Simulation summary

rhombohedral Cs2LiInCl6 (space group #166); r2SCAN+rVV10 (remark: without LO-TO splitting); highest-frequency Γ mode without LO–TO splitting: 317 cm^-1 [measured: highest zone-centre phonon = 321 cm⁻¹ (powder, Raman)]